| Compound | Space group | System | Functional | Remark | Calculated Eg (direct) [eV] | experiment |
|---|---|---|---|---|---|---|
| SnHf₂S₆ | P3̄m1 | - | PBE+D3(BJ) | - | 1.626 | - |
| SnSi₂O₆ | C2 | at p = 6 GPa | mBJ | - | 5.752 | - |
| ordered MoSe₁.₅Te₀.₅ | Imm2 | +3% (010) biaxial strain | HSE03 | - | 0.763 | MoSe1.5Te0.5 (alloy, P63/mmc): optical gap 1.42 eV (1 layer, photoluminescence peak) |
| Al₂YLaO₆ | P4/mmm | - | HSE06@PBE | - | 5.324 | - |
| titanium disulfide | I4̄2d | - | GFN1-xTB (tight binding) | doubtful: it relaxed to a cell whose proportions differ from the given one's by over 8% | 1.407 | - |
| beta-silicon carbide | - | -1% (001) biaxial strain | GW (G0W0 from PBE) | - | 5.595 | unstrained SiC (3C, F-43m): smallest direct gap 6.0 eV (298 K) |
| ordered Cd₀.₅Zn₀.₅GeO₃ | R3 | in the CdZnSn₂O₆ lattice | HSE06@PBE | - | 2.470 | - |
| Al₅B₂P₇ | Imm2 | +1.5% (001) biaxial strain | mBJ | - | 1.657 | - |
| sphalerite zinc telluride | - | - | GLLB-SC | - | 1.962 | band gap 2.26 eV (bulk) |
| scandium tantalate | P4̄m2 | - | GW (G0W0 from PBE) | - | 4.266 | - |
| ordered Al₀.₅Ga₀.₅N | Cm | - | HSE06@PBE | - | 4.283 | - |
| rhombohedral molybdenum disulfide | - | - | GFN1-xTB (tight binding) | doubtful: it relaxed to a cell whose proportions differ from the given one's by over 8% | 1.377 | - |
| ZnSnO3 | R32 | -2.4% biaxial strain in the (0001) plane | HSE06@PBE | - | 2.899 | unstrained ZnSnO3 (R-3): optical gap 3.7 eV (at an unstated temperature, by optical absorption) |
| LiCuFBr | R3m | - | DFT-PBE | - | 0.820 | - |
| AlTaO4 | Pbcn | -1.6% biaxial strain in the (010) plane | DFT-HSE06 | - | 4.995 | - |
| wurtzite magnesium oxide | - | - | GW (G0W0 from PBE) | - | 5.718 | MgO (magnesia, Fm-3m): band gap 7.8 eV |
| ordered RbCaCl₂.₅Br₀.₅ | Cmmm | - | PBE0@PBE | - | 6.750 | - |
| ordered In₀.₄Al₀.₆As | R3m | -1.5% (0001) biaxial strain | revPBE+D3(BJ) | - | 1.013 | - |
| marcasite-type FeSe2 | Pnnm | +2% biaxial strain in the (010) plane | GW (G0W0 from PBE) | - | 0.726 | - |
| silver selenide | Pn3̄m | at p = 0.5 GPa | GLLB-SC | - | 2.974 | Ag2Se (P212121) at ambient pressure: band gap 0.2 eV (polycrystal) |
| BaI2 | P-3m1 | - | GLLB-SC | - | 6.514 | - |
| yttrium indium oxide | R3̄ | at p = 4.5 GPa | DFT-PBEsol | - | 3.450 | - |
| AlGa₂Sb₃ | P3m1 | - | HSE06@PBE | - | 1.067 | - |
| ordered ZnGe₀.₅Si₀.₅N₂ | Pc | - | DFT (LDA) | - | 2.832 | - |